First-principles data

Crystal	Space group	Case	Theory	Remark	Result	observed
CuAgAl<sub>2</sub>S<sub>3</sub>Te	Cm, no. 8	-	HSE06	-	mean atomic volume 21.8 A^3/atom	-
ilmenite NiTiO3	R-3	at 8 GPa	PBEsol	-	hole effective mass m<sub>h</sub>* harmonically averaged over directions 1.557 m0; maximum site-projected spin moment 1.466 μB	NiTiO3 (trigonal, R-3) at ambient pressure: ordered moment 2.2 μB (for Ni, 4.2 K)
PdTaF<sub>6</sub>	C2/m, no. 12	-	rev-vdW-DF2	-	enthalpy of formation -2.53 eV atom⁻¹	-
CsHgN<sub>3</sub>O<sub>6</sub>	R3, no. 146	ε<sub>biax</sub> = -3% in the (0001) plane	PBEsol	-	theoretical E<sub>g</sub> (direct) 2.015 eV	-
Sc<sub>4</sub>AsSb<sub>2</sub>Bi	P2/m, no. 10	-	r²SCAN	-	mean atomic volume 24.7 A^3/atom	-
XeF<sub>4</sub>	I4/m, no. 87	at 2 GPa	evGW@r2SCAN	-	theoretical E<sub>g</sub> 8.28 eV	-
Tl<sub>3</sub>TeO<sub>3</sub>F<sub>3</sub>	R3, no. 146	-	PBEsol	-	enthalpy of formation -1.38 eV atom⁻¹	-
chalcopyrite AgAlS<sub>2</sub>	-	[110]–[001] shear strain: +3%	PBEsol	-	m<sub>e</sub>* 0.21 m0	-
CsLiLaRuO<sub>6</sub>	F-43m, no. 216	-	r²SCAN	-	calculated density 5.080 g/cm3; average distance from each atom to its closest neighbor 2.162 Å; unit cell dimension a 8.537 Å; average Li-site bond length (12 nearest neighbors) 3.029 Å	-
CrBiS<sub>2</sub>	C2/m, no. 12	-	PBEsol	doubtful: it relaxed to a cell whose proportions differ from the given one's by over 8%	mean atomic volume 21.0 A^3/atom	-
TaIr<sub>2</sub>	Cmmm, no. 65	-3% strain applied along the [100] axis	r²SCAN	-	unit cell dimension a 3.814 Å; lattice parameter b 12.19 Å; unit-cell parameter c 3.911 Å; calculated density 20.66 g/cm3; average distance from each atom to its closest neighbor 2.716 Å; min. Ir–1NN distance 2.699 Å	-
Ta<sub>5</sub>Nb<sub>4</sub>	Fmmm, no. 69	-	PET-OMAD-S (machine-learned potential)	-	enthalpy of formation 0.00 eV atom⁻¹	-
HfTaV<sub>2</sub>C<sub>4</sub>	C2/m, no. 12	+4.5% strain applied along the [100] axis	r²SCAN	-	unit cell dimension a 10.62 Å; lattice parameter b 3.060 Å; unit-cell parameter c 5.325 Å; calculated density 9.947 g/cm3; average distance from each atom to its closest neighbor 2.148 Å; min. Hf–1NN distance 2.250 Å	-
TaMoN	P4/nmm, no. 129	at 6 GPa	PET-OMat-S (machine-learned potential)	-	mean atomic volume 12.3 A^3/atom	TaMoN (P4/nmm) at ambient pressure: volume 12.34 Å³/atom (diffraction)
antifluorite Mg2Ge	Fm-3m	-1% uniaxial strain along [001]	r²SCAN	-	strong-absorption edge at α = 10 × 10⁴ cm⁻¹ 2.267 eV; reflectance at 589 nm 43.95 %; index of refraction n for 589 nm light 4.930; extinction coefficient k at 589 nm 0.148; index of refraction n for 193 nm light 0.592; extinction coefficient k at 193 nm 2.242	unstrained Mg2Ge (Fm-3m): refractive index 3.73
Ag3PS4	Pmn21	-3.6% uniaxial strain along [010], other dimensions held	PBEsol	doubtful	hole effective mass m<sub>h</sub>* harmonically averaged over directions 0.793 m0	-
Ti<sub>3</sub>HfCN<sub>3</sub>	P4/mmm, no. 123	+1.5% strain applied along the [110] axis	r2SCAN+SOC	-	electronic density of states near the Fermi level (within about 0.2 eV) 0.384 states/eV per atom	-
Mg<sub>4</sub>CoSTe<sub>4</sub>	I-4, no. 82	-	PET-OMat-S (machine-learned potential)	without LO-TO splitting	highest phonon wavenumber at q = 0 (without LO–TO splitting) 304 1/cm	-
anti-K2NiF4-type Ca<sub>4</sub>Bi<sub>2</sub>O	-	[001]–[100] shear strain: +2.4%	PBEsol	-	m<sub>e</sub>* 0.20 m0	-
Ba1 Ni1 O2	P3121	magnetic moments in a 120° arrangement	HSE06	doubtful	energy relative to the FM-initialized state 17.87 meV per Ni atom	-
ordered Ba<sub>1.5</sub>Sr<sub>0.5</sub>MgSi<sub>2</sub>O<sub>7</sub>	Cm, no. 8	-	PBEsol	-	theoretical E<sub>g</sub> (direct) 4.640 eV	-
PdNiIn4	P4/mmm	on the lattice of PdAuIn4	LAK	-	electronic density of states near the Fermi level (within about 0.2 eV) 0.469 states/eV per atom	-
WIrCu<sub>4</sub>	F-43m, no. 216	-	r²SCAN	-	enthalpy of formation 0.13 eV atom⁻¹	-
Sc<sub>4</sub>PtNi<sub>2</sub>In	R-3m, no. 166	-	PBEsol	-	theoretical E<sub>g</sub> 0.00 eV	-
Ni<sub>2</sub>SiSe<sub>4</sub>	Fd-3m, no. 227	-	PET-OMat-S (machine-learned potential)	-	mean atomic volume 19.3 A^3/atom	-
BaIrRhO<sub>6</sub>	P312, no. 149	at 2 GPa	r²SCAN	doubtful: the average over energy may be far from the value at the Fermi level itself, and can even change the other way	electronic density of states near the Fermi level (within about 0.2 eV) 0.479 states/eV per atom	-
COTe	R3m	-	PBEsol+D3(BJ)	-	m<sub>e</sub>* 1.68 m0	-
NaScTe<sub>2</sub>	P6<sub>3</sub>/mmc, no. 194	-	HSE12s	-	theoretical E<sub>g</sub> (direct) 2.230 eV	-
VCdBr<sub>4</sub>	C2/m, no. 12	120° spin spiral	LDA	-	maximum site-projected spin moment 2.750 μB; energy relative to the ferromagnetically initialized solution -14.22 meV per V atom	-
Ti<sub>3</sub>Si<sub>5</sub>C<sub>8</sub>	P3m1, no. 156	biaxially strained by +2% in the (11-20) plane, cell otherwise fixed	PBEsol	-	theoretical E<sub>g</sub> (direct) 0.657 eV	-
CdO	Fm-3m	+1% biaxial strain in the (001) plane	PBEsol	-	mean atomic volume 13.0 A^3/atom	unstrained CdO (Fm-3m): volume 12.94 Å³/atom (diffraction)
ZnSbAs	P3m1	-3% biaxial strain in the (0001) plane	PBEsol	-	electronic density of states near the Fermi level (within about 0.2 eV) 0.354 states/eV per atom; average v<sub>F</sub> 9.973 10⁵ m/s; E<sub>strain</sub> 12.31 meV per atom; mean in-plane normal stress in the tension-positive convention -3.130 GPa	-